DFT results

| Compound | Space group | Case | Theory | Remark | Result | measured |
|---|---|---|---|---|---|---|
| indium monophosphide | - | - | HSE06@PBE | - | theoretical smallest direct gap 1.090 eV | band gap 1.41 eV (direct) |
| nitratine (nitrate of soda) | - | ε_biax = +2.4% in the (0001) plane | GGA-PBEsol | - | strain normal to the (0001) plane -2.623 % | - |
| MnMgSeTe | Pmm2, orthorhombic | - | r²SCAN | not the ground state | net moment 1.25 μB/atom | - |
| SnZnBr6 | - | freestanding sheet, +2% equibiaxial in-plane strain | PET-OMAD-S (machine-learned potential) | - | energy relative to the unstrained cell 3.348 meV/atom; mean in-plane stress, positive in tension 0.550 N/m | - |
| AuCo3 | Pm-3m, cubic | - | r²SCAN | - | density of states within about 0.2 eV of the Fermi level 0.717 states/eV per atom; mean Fermi velocity 3.706 10⁵ m/s; spin polarisation near the Fermi level -60.47 %; shear modulus (Hill average) 86.89 GPa; Young's modulus (Hill average) 224.9 GPa; elastic constant C11 254.1 GPa | - |
| ZrTi3O8 | C222 | -2.4% uniaxial strain along [001] | rigid-ion Morse (force field) | - | volume 12.1 Å³/atom | - |
| LiSbO2 | C2/c, monoclinic | - | GGA-PBEsol | - | mean electron mass 0.39 m_e | - |
| rock salt europous oxide | - | +0.5% [111] uniaxial strain | GGA-PBE | - | lattice constant a 5.061 Å; density 8.607 g/cm³; mean distance to the nearest neighbour 2.530 Å; shortest distance from Eu to its first shell of neighbours 2.530 Å; longest distance from Eu to its first shell of neighbours 2.530 Å; mean transverse strain -0.125 % | unstrained EuO (Fm-3m): a = 5.144 Å (diffraction), density 8.21 g/cm³ |
| ScInPBr | P4mm, tetragonal | - | MACE-MPA-0 (machine-learned potential) | doubtful: it includes the strain energy of another functional's geometry | energy of formation -0.73 eV/atom | - |
| VFeLa2O6 | P4/mmm, tetragonal | - | GGA-PBE | doubtful: it includes the strain energy of another functional's geometry | energy of formation -2.71 eV/atom | - |
| Cd6S3Se2Te | P3m1, trigonal | under biaxial strain of +1.5% in the (0001) plane, other dimensions fixed | SevenNet-l3i5 (machine-learned potential) | - | energy relative to the unstrained cell 4.077 meV/atom; mean in-plane stress, positive in tension 1.456 GPa | - |
| MnP-type nickel monosilicide | - | - | GGA-PBE | - | volume 12.2 Å³/atom | volume 12.10 Å³/atom (diffraction) |
| dicalcium nitride hydride | P-3m1, trigonal | applied [11-20]–[1-100] shear of +3% | PW91 | - | theoretical band gap 1.68 eV | - |
| Cr2NaKSe4 | C2/m, monoclinic | alternating spin-up and spin-down (001) planes | optB86b-vdW+U | - | largest spin moment on one atom 3.258 μB | - |
| SrC2N2Se2 | C2/c, monoclinic | - | GGA-PBEsol | - | energy of formation -0.30 eV/atom | - |
| ZnMgCl4 | P-4m2, tetragonal | - | DFT-LDA | - | volume 22.0 Å³/atom | - |
| PtTiSi2 | Pm, monoclinic | uniaxial ε_[100] = +3%, ε_⊥ = 0 | PET-OMAD-S (machine-learned potential) | - | energy relative to the unstrained cell 9.366 meV/atom; uniaxial stress, positive in tension 6.415 GPa | - |
| hexagonal diamond Si | P63/mmc | - | GGA-PBE | - | density 2.275 g/cm³; mean distance to the nearest neighbour 2.366 Å; lattice constant a 3.856 Å; lattice constant c 6.370 Å; shortest distance from Si to another atom 2.366 Å | a = 3.8, c = 6.28 Å (Si(IV), hexagonal hP4, 293 K, metastable phase); Si (diamond, Fd-3m): density 2328 kg/m³, or 2.328 g/cm³ (298 K) |
| SnSi3Ge4 | P3m1, trigonal | - | rSCAN | - | theoretical band gap 0.00 eV | - |
| Al6GaP7 | R3m, rhombohedral | - | GFN1-xTB (tight binding) | - | shear modulus (Hill average) 37.96 GPa; Young's modulus (Hill average) 96.08 GPa; elastic constant C11 126.0 GPa; elastic constant C12 43.34 GPa; elastic constant C13 35.33 GPa; elastic constant C33 134.7 GPa | - |
| SnGe2N4 | Imma, orthorhombic | - | GGA-PBEsol | - | mean electron mass 0.16 m_e | - |
| Pt7IrGe2Si6 | Pm, monoclinic | - | r²SCAN | - | energy of formation -0.65 eV/atom | - |
| HgCdTe2 | R3m, rhombohedral | +3% [0001] uniaxial strain | GGA-PBEsol | - | energy relative to the unstrained cell 4.925 meV/atom; uniaxial stress, positive in tension 1.619 GPa | - |
| TiZr2HfN4 | C2/m, monoclinic | - | GGA-PBEsol | - | density of states within about 0.2 eV of the Fermi level 0.362 states/eV per atom | - |
| SiPCl | P1, triclinic | +1.6% [001] uniaxial strain | PBE+D3(BJ) | doubtful: it relaxed to a cell whose proportions differ from the given one's by over 8% | hole mass (harmonic mean over directions) 0.361 m_e; energy relative to the unstrained cell 1.583 meV/atom; uniaxial stress, positive in tension 1.346 GPa | - |
| ε-SnCu3 | Pmmn, orthorhombic | ε_biax = -1.2% in the (001) plane | GGA-PBEsol | - | volume 13.8 Å³/atom | unstrained SnCu3 (Pmmn): volume 14.05 Å³/atom (diffraction) |
| Sn2S3Se | P3m1 | - | PBE+D3(BJ) | - | volume 23.4 Å³/atom | - |
| ZnMg3O4 | Pm-3m, cubic | under biaxial strain of +2% in the (001) plane, other dimensions fixed | rigid-ion Morse (force field) | - | energy relative to the unstrained cell 8.819 meV/atom; mean in-plane stress, positive in tension 7.029 GPa | - |
| B2 rubidium bromide | - | +2.25% [110] uniaxial strain | GGA-PBEsol | - | volume 34.1 Å³/atom | unstrained RbBr (Fm-3m): volume 40.65 Å³/atom (diffraction) |
| TiHfSr2O6 | Amm2, orthorhombic | -2.4% [100] uniaxial strain | r²SCAN | - | lattice constant a 7.769 Å; lattice constant b 5.749 Å; lattice constant c 5.790 Å; density 6.391 g/cm³; mean distance to the nearest neighbour 2.072 Å; shortest distance from Sr to its first shell of neighbours 2.654 Å | - |
| 33R-carborundum | R3m, rhombohedral | +1% [1-100] uniaxial strain | GFN1-xTB (tight binding) | - | mean electron mass 0.58 m_e | unstrained SiC (α, wurtzite, P63mc): electron mass 0.6 m_e |
| mitrofanovite Pt3Te4 | R-3m, rhombohedral | ε_biax = +3% in the (0001) plane | PBE+D3(BJ) | - | volume 23.6 Å³/atom | unstrained Pt3Te4 (R-3m): volume 23.21 Å³/atom (diffraction) |